Computed values

| formula | space group | experimental value | method | V/N [Å³/atom] |
|---|---|---|---|---|
| cubic CuCdAl3Sb4 | #215 | - | r2SCAN+rVV10 | 27.4 |
| orthorhombic Y2ZnS | #63 | - | r²SCAN | 22.4 |
| rhombohedral indium mononitride | #160 | InN (P63mc): volume = 15.39 Å³/atom (diffraction) | r²SCAN | 15.6 |
| orthorhombic Cu2SiSe2S | #36 | - | r²SCAN | 19.5 |